Computed values

Formula, Space group, System, measured, Theory, Cell volume per atom [Å3/atom]
PdP2, C2/c, -0.8% uniaxial strain along [001], -, r²SCAN, 16.8
cubic niobium oxide NbO, "Pm-3m, cubic", -0.5% [111] uniaxial strain, unstrained NbO (Pm-3m): volume 12.44 Å³/atom (diffraction), r²SCAN, 12.5
trigonal Au2Al3 intermetallic, "P-3m1, trigonal", -, -, PET-MAD-S 1.6 (machine-learned potential), 17.6
cubic NbNiAl intermetallic, "F-43m, cubic", -, -, MACE-MPA-0 (machine-learned potential), 16.1
HfSn2O6, P-31m, -1.2% uniaxial strain along [0001], -, r²SCAN, 12.0
MgGa2Ge, P4/mmm, -, -, MS-B86bl, 18.5
CdInAlSe4, I-4, -, -, GGA-PBEsol, 27.0
HP-Bi2O3, "P31c, trigonal", +1.6% biaxial strain parallel to (0001), unstrained Bi2O3 (P-421c): volume 16.91 Å³/atom (diffraction), r²SCAN, 16.5
trigonal RuCo3Ni2 intermetallic, "P3m1, trigonal", -, -, GGA-PBEsol, 11.0
monoclinic GeIBr2, "C2/m, monoclinic", 8 GPa, -, PET-OMat-S+D3(BJ) (machine-learned potential), 26.5
SrAg2GaSn, I4mm, -, -, vdW-DF-cx, 23.3
Zr4V3CrGe4, C2/m, at 15 GPa, -, GGA-PBEsol, 15.0
hexagonal InGaO3, P63/mmc, -, volume 11.42 Å³/atom (diffraction), r2SCAN+D3(BJ), 11.5
Cu2Si, P-62m, -, -, GGA-PBEsol, 11.9
monoclinic Ga2Al2P3Sb, "C2, monoclinic", 6 GPa, -, HSE06, 20.9
SnTe, P63/mmc, -, SnTe (Fm-3m): volume 31.55 Å³/atom (diffraction), PET-OMAD-S (machine-learned potential), 38.8